Calculated properties

Compound & Symmetry & System & Method & Result & expt. \\
\hline
CrB-type scandium monosilicide & #63 & - & DFT (r2SCAN) & enthalpy of formation -0.9 eV/atom & - \\
Ba3Mn2Fe2O8 & #1 & - & DFT (r2SCAN) & volume per atom 17 Å3/atom & - \\
InS (indium(II) sulfide) & #58 & - & DFT (PBE) & volume per atom 26 Å3/atom & volume 23.29 Å³/atom (diffraction) \\
ThHfTa2C4 & #194 & no spin & DFT (r2SCAN) & volume per atom 13 Å3/atom & - \\
GaCr3S6 & #146 & - & DFT (r2SCAN) & enthalpy of formation -0.9 eV/atom & - \\
GaAl2BO6 & #31 & - & DFT (r2SCAN) & K0 178 GPa & - \\
V2B & I4/m & no spin & DFT (PBE) & enthalpy of formation -0.6 eV/atom & - \\
MoPt2-type WPt2 & - & - & DFT (r2SCAN) & volume per atom 15 Å3/atom & - \\